DFT results

We ran mTASK on LiBaInBi₂ (space group I4̄m2) and found that its N(E) within ~0.2 eV of EF is 0.006 states/eV per atom.

When Ca₂N₂S (space group C2/c) is calculated with DFT-LDA, the N(E) within ~0.4 eV of EF is 0.498 states/eV per atom.

When ZrPd₂Au (space group I4/mmm) (5 GPa) is calculated with HSE06 hybrid DFT (remark: without LO-TO splitting), the top zone-centre optical mode is 187 cm-1.

We ran r2SCAN meta-GGA on Ag₂AlGaS₄ (space group I4̄) and found that its lowest Γ-point phonon frequency excluding acoustic modes (imaginary reported as negative) is 35.96 cm-1, its average electronic part of the relative permittivity is 5.715, its orientationally averaged refractive index in the long-wavelength limit is 2.391 and its linear birefringence (e-ray index minus o-ray index) is -0.068.

We ran HISS on GeSi₅C₆ (space group Pmm2) and found that its theoretical band gap is 2.6 eV.

We ran OFR2 on Ti2ZnSb3 (space group P-4m2) and found that its E_form is -0.4 eV/atom.

When Sn₃S₂Se₄ (space group P3m1) (uniaxial [0001] strain of +1%) is calculated with SevenNet-l3i5+D3(BJ) (machine-learned potential), the lowest Γ-point phonon frequency excluding acoustic modes (imaginary reported as negative) is 18.91 cm-1.

We ran GGA-PBEsol on Mg₂CdZnO₄ (space group P4̄m2) (remark: without LO-TO splitting) and found that its top zone-centre optical mode is 604 cm-1.

When Cd₂AlPO₂ (space group Cmc2₁) is calculated with MACE-MPA-0 (machine-learned potential), the bulk elastic modulus is 93 GPa.

We ran DFT-LDA on Ca₂SnTe₃ (space group Immm) (remark: without LO-TO splitting) and found that its top zone-centre optical mode is 187 cm-1.

We ran HSE06 hybrid DFT on MoNi₂Al (space group P4/mmm) (+1.5% [110]/[001] shear strain) and found that its N(E) within ~0.2 eV of EF is 0.597 states/eV per atom, its mean Fermi speed is 4.519 10⁵ m/s, its energy relative to the unstrained structure is 1.241 meV per atom and its shear stress τ is 2.208 GPa.

When YSc₅AlN₇ (space group R3m) (uniaxial [11̄00] strain of -3%) is calculated with r2SCAN+D3(BJ), the theoretical minimum direct energy gap is 1.169 eV.

We ran r2SCAN meta-GGA on KAg₂RhF₆ (space group R3̄) (in the unit cell of RbAg₂RhF₆) and found that its lowest Γ-point phonon frequency excluding acoustic modes (imaginary reported as negative) is 62.62 cm-1, its average electronic part of the relative permittivity is 2.746, its orientationally averaged refractive index in the long-wavelength limit is 1.657 and its linear birefringence (e-ray index minus o-ray index) is -0.002.

When ZnAl₂O₄ spinel (space group Fd3̄m) ((110)-plane biaxial strain: -3%, cell clamped out of plane) is calculated with GGA-PBEsol, the lowest Γ-point phonon frequency excluding acoustic modes (imaginary reported as negative) is 195.0 cm-1, the average electronic part of the relative permittivity is 3.417 and the orientationally averaged refractive index in the long-wavelength limit is 1.848. When unstrained ZnAl2O4 (gahnite, Fd-3m) is measured, the refractive index is 1.8 (at 589 nm).

When LaTiTaO6 (space group P-31c) (+1% biaxial strain in the (0001) plane, other dimensions held) is calculated with r2SCAN meta-GGA, the mean nearest-neighbour distance is 2.031 Å, the smallest first-neighbour distance of oxygen is 1.973 Å and the longest center-to-vertex distance in the O coordination polyhedron is 1.991 Å.

When BaTiF₆ (space group Fm3̄m) is calculated with DFT-LDA, the Poisson's ratio (Hill) is 0.353.

We ran LDA (VWN) on Sb2Te2Se (space group Immm) and found that its theoretical band gap is 0.0 eV. As measured, Sb2Te2Se (alloy, R-3m) has a band gap of 0.38 eV (4.2 K, infrared transmission).

We ran HSE06 hybrid DFT on gamma-KNO₃ and found that its theoretical band gap is 5.1 eV.

We ran r2SCAN meta-GGA on SnCd2SSe2 (space group P3m1) (remark: without LO-TO splitting) and found that its top zone-centre optical mode is 213 cm-1.

When Ca₂AlSn₃Ge₄ (space group Cm) is calculated with HSE06 hybrid DFT, the N(E) within ~0.4 eV of EF is 0.172 states/eV per atom.

When orthorhombic BaTiO₃ (+2.25% [100]/[001] shear strain) is calculated with GGA-PBEsol, the static dielectric constant κ is 58. In experiments on unstrained BaTiO3 (orthorhombic perovskite, Amm2), the static permittivity is 800 (213 to 268 K, approximate, below 100 MHz).

When MgZnSe₂ (space group P4̄m2) ((001) biaxial strain, ε = +0.75%) is calculated with HSE06 hybrid DFT, the theoretical band gap is 2.9 eV.

We ran LAK on ScPdCdZn (space group F-43m) and found that its theoretical band gap is 0.0 eV.

When NaSr₂O₆I (space group Fm3̄m) is calculated with MACE-MPA-0 (machine-learned potential), the V/N is 14 Å^3/atom.